Simulation summary

PBEsol gives MgO7Zn6 (space group C2/m) (ε_[010] = -1.2%, uniaxial) an electron effective mass of 0.20 m_e.

LDA predicts that O5VW (space group Pmn21) (under biaxial strain of -2.4% in the (001) plane) has a magnetization M of 0.11 μB/atom.

PBE+D3(BJ) predicts that tetradymite-type Sb2SeTe2 (space group R-3m) (ε_[0001] = +1.2%, uniaxial) has a length of lattice vector a of 4.175 Å, a c of 29.66 Å, a crystal density of 6.429 g cm⁻³, an average nearest-neighbor distance of 2.987 Å, a distance from selenium to the closest atom in its first coordination shell of 2.996 Å and a distance from selenium to the furthest atom in its first coordination sphere of 2.996 Å. Measurements on unstrained Sb2SeTe2 (rhombohedral tetradymite, R-3m) find a = 4.178, c = 29.896 Å (300 K, hexagonal setting, powder XRD).

r2SCAN predicts that AlC3SiZr5 (space group R3m) has a computed energy band gap of 0.00 eV.

PET-OMat-S (machine-learned potential) gives PbSSeSn (space group P3m1) (remark: doubtful: it includes the strain energy of another functional's geometry) a formation energy of -0.41 eV per atom.

r2SCAN gives L10 PtPd (space group P4/mmm) (+0.75% biaxial strain in the (001) plane) a D(E) averaged from about 0.2 eV below to about 0.2 eV above EF of 1.764 states/eV per atom and a Fermi velocity averaged over the Fermi surface of 3.341 10⁵ m/s.

SevenNet-l3i5 (machine-learned potential) gives cubic perovskite lead zirconium oxide an atomic volume of 14.9 Å^3/atom. Experiment gives PbZrO3 (Pbam) a volume of 14.25 Å³/atom (300 K, diffraction).

LDA predicts that BeN2Pb (space group P-6m2) has a Fermi velocity averaged over the Fermi surface of 2.148 10⁵ m/s.

HSE06@PBE predicts that MgO2Sn (space group P4mm) has a computed energy band gap of 2.26 eV.

PBE+D4 gives indium(III) antimonide (under biaxial strain of +2% in the (111) plane) a lowest optical-branch frequency at the BZ center (negative for an imaginary mode) of 168.6 cm^-1.

MACE-MPA-0 (machine-learned potential) predicts that ordered Cd0.5Zn0.5WO4 (space group P2) (under biaxial strain of -2% in the (001) plane) has a strain energy of 5.632 meV per atom and a mean biaxial stress (tension positive) of -3.808 GPa.

PBEsol predicts that TaNbO5 (space group Pmn21) has a computed lowest direct band-gap energy E_dir of 2.831 eV.

rVV10 predicts that a 2D sheet of copper(II) oxide has a D(E) averaged from about 0.2 eV below to about 0.2 eV above EF of 0.499 states/eV per atom.

rSCAN gives ordered Zr0.5Ti0.5O2 (space group P-4m2) (under 5 GPa) (remark: doubtful) a mh* (harmonic average over directions) of 1.207 m_e.

LDA predicts that ordered Sn0.25Ge0.75 (space group R3m) (ε_[11-20] = -1%, uniaxial) has an atomic volume of 24.4 Å^3/atom.

LDA gives ordered In0.25Ga0.75N (space group P3m1) (under biaxial strain of +1% in the (0001) plane) a strain energy of 2.755 meV per atom and a mean biaxial stress (tension positive) of 3.562 GPa.